PuGa2 (P6/mmm): calculated and measured properties

Lattice constant c: calculated: PBEsol 3.259 Å | experiment: 4.119 Å (AlB2 type); 4.107 Å (AlB2 type)
Formation energy: calculated: rMS-RPBEl -0.529 eV/atom; PBEsol -0.512 eV/atom; SevenNet-l3i5 (machine-learned potential) -0.501 eV/atom; r2SCAN -0.585 eV/atom; PET-OMat-S (machine-learned potential) -0.452 eV/atom; MACE-MPA-0 (machine-learned potential) -0.478 eV/atom | experiment: -189.9 kJ/mol, or -0.6562 eV/atom (formation enthalpy, solution calorimetry)
Density: calculated: PBEsol 10.98 g/cm³; r2SCAN 9.67 g/cm³ | experiment: 9.77 g/cm³ (AlB2 type, X-ray)
Lattice constant a: calculated: PBEsol 4.512 Å | experiment: 4.246 Å (AlB2 type); 4.248 Å